compound  space group  case  functional  remark  net moment [μB per atom]  experiment
Fe7InCN  #216  -  r2SCAN  -  1.82  -
Y3Fe4Ga4  I-43m  (001) surface, 7.3 Å film  r2SCAN  -  0.69  -
GdNi4In  #216  -  PBEsol+SOC  -  1.15  saturation moment per atom 1.15 μB (powder, 2 K, SQUID magnetometry)
MnFeCo4Ni4  #25  -  PBEsol  doubtful  0.86  -
RhPd3  #139  (100) facet, 7.7 Å thick layer  HSE06  -  0.72  -
NdRhSi3  #107  -  mBEEF  -  0.65  -
YMn2B2  #139  -  LDA  -  0.30  -
TiVRuSn  F-43m  (110) surface, 6.7 Å film  r2SCAN+D3(BJ)  -  0.75  -